First-principles data

Q: What does PBE give for a free-standing 2D crystal of GeSb2S4?
A: The nearest-neighbor distance averaged over all atoms is 2.661 angstrom, the vertical distance between the top and bottom atoms is 10.14 angstrom, the a-axis length is 3.865 angstrom and the average S-site bond length (first coordination sphere) is 2.815 angstrom.

Experiment gives GaP (P63mc) a band gap of 2.19 eV (nanostructure, film, 10 K, photoluminescence excitation).
Task: estimate the GW (G0W0 from PBEsol) result for wurtzite GaP (P63mc, hexagonal) (strained +3.6% in shear between [0001] and [11-20]).
Answer: theoretical Eg^dir 2.065 eV

Task: estimate the PBE result for RuNiSi2 (P21, monoclinic) ([001] axis strained by +1.6%, remaining dimensions unchanged).
Answer: theoretical bandgap energy 0.00 eV

Q: What does PBEsol give for MgS (P63mc, hexagonal) ((11-20) plane strained biaxially by -0.75%)?
A: The hole conductivity effective mass (directional harmonic mean) is 0.699 m₀, the strain energy per atom is 0.597 meV per atom and the average in-plane stress (tensile positive) is -0.558 GPa.

Q: What does PBEsol give for C15 ZrV2 (Fd-3m, cubic) ((001) plane strained biaxially by +1.2%)?
A: The N(E) within ~0.2 eV of EF is 1.902 states/eV per atom, the strain energy per atom is 1.604 meV per atom and the average in-plane stress (tensile positive) is 1.162 GPa.

Q: What does PET-OMAD-S (machine-learned potential) give for InB7P5As3 (Cm)?
A: The compression modulus is 129 GPa.

Task: estimate the r²SCAN+D3(BJ) result for TaOBr3 (C2/m, monoclinic).
Answer: ρ 5.862 g cm⁻³, nearest-neighbor distance averaged over all atoms 2.340 angstrom, a-axis length 16.26 angstrom, lattice parameter b 3.710 angstrom, unit-cell edge length c 9.347 angstrom and interaxial angle β in the conventional cell 118.7 deg

Q: What does LDA give for SrAl2ZrO6 (I-42m) (at 5 GPa)?
A: The cell volume per atom is 9.6 Å³/atom.